Computed values

Task: estimate the G0W0 with the Bethe-Salpeter equation (from r2SCAN) result for Si3O6S (space group Cmm2).
Answer: calculated G0W0+BSE optical gap 1.34 eV, energy of the lowest-lying direct excitonic state at the G₀W₀+BSE level 1.39 eV and binding energy E_b of the lowest singlet exciton (G₀W₀ bands) 2.44 eV

Task: estimate the DFT (r2SCAN) result for Ge1 N1 Sc2 (space group P63/mmc).
Answer: net transport spin polarization along the majority-spin direction 0.00 %, minimum plasma energy ħω_p over all directions 1.82 eV, highest Drude plasma frequency along any direction 4.78 eV, ρλ figure of merit 19.2 10⁻¹⁶ Ω m², resistivity times electron mean free path along the axis where the product is smallest 13.9 10⁻¹⁶ Ω m² and resistivity × electron MFP, worst axis 83.8 10⁻¹⁶ Ω m²

Task: estimate the hybrid DFT (HSE06) result for potassium metaantimonate (KSbO3) (space group R-3) (temperature: 300).
Answer: HSE06 κ_ph(300 K) along the crystallographic c axis from the Peierls–Boltzmann equation 2.38 W/(m·K)

Q: What does DFT (r2SCAN) give for AcGaO3 (space group Pm-3m)?
A: The cell volume per atom is 12 A^3/atom.

Task: estimate the G0W0 from r2SCAN result for Cd1 Hg1 Te2 (space group I-42d) (start: r²SCAN).
Answer: minimum direct band gap E_g (G0W0 on r2SCAN) 0.65 eV and E_g,dir − E_g (G0W0 on r2SCAN) 0.00 eV

Q: What does DFT (r2SCAN) give for Ga1 Li2 Zn1(110) surface (space group F-43m)?
A: The workfunction is 4.0 eV.

Task: estimate the DFT (r2SCAN) result for the (101) surface of Mn3RhPd2 (space group C2/m).
Answer: workfunction 4.4 eV

Q: What does DFT (r2SCAN) give for Ca2 Mg1 Pd3 (space group R-3m)?
A: The E_f is -0.7 eV/atom.

Q: What does the bands' velocities (r2SCAN, with PBEsol's spin-orbit correction) give for Au1 Sc2 Tc1 (space group P4/mmm) (spin-orbit: if heavy)?
A: The plasma energy ħω_p (r2SCAN) is 4.07 eV.

Task: estimate the DFT (r2SCAN) result for Ge3 Mo2 Zr3 (space group P63/mcm).
Answer: cell volume per atom 18 A^3/atom

Q: What does r2SCAN+rVV10 give for Sr3MgO (space group Pm-3m)?
A: The cell volume per atom is 29 A^3/atom.

Q: What does Boltzmann equation in the hybrid HSE06 give for CsCuPTeSe2 (space group P21/c) (temperature: 300)?
A: The directionally averaged HSE06 κ_L at 300 K is 0.25 W/(m·K), the lowest principal lattice thermal conductivity (LTC) at 300 K from an HSE06 phonon BTE calculation is 0.13 W/(m·K), the ratio of largest to smallest principal lattice thermal conductivity at 300 K from the phonon Boltzmann equation at the HSE06 level is 3.63, the average phonon linewidth-to-frequency ratio at 300 K from the Boltzmann transport equation with HSE06 is 7.40 % and the HSE06 BTE fraction of phonon thermal conductivity arising from intermode tunneling at 300 K is 39.00 %.

Task: estimate the DFT (r2SCAN) result for Li8Ta3W2Sb5O30 (space group P1).
Answer: cell volume per atom 11 A^3/atom

Task: estimate the r2SCAN+rVV10 result for As1 Mo3 Sb4 Te2 (space group I4/mmm).
Answer: magnetic moment per atom 0.0 μB/atom

Task: estimate the DFT (r2SCAN) result for dinickel silicide (Ni2Si) (space group P-62m).
Answer: E_f -0.5 eV/atom
In experiments on Ni2Si (Pnma), the formation enthalpy is -141 kJ/mol (thermochemical value of Oelsen and Samson-Himmelstjerna).

Task: estimate the r2SCAN+rVV10 result for Hg1 In2 Te4 (space group R3).
Answer: E_f -0.4 eV/atom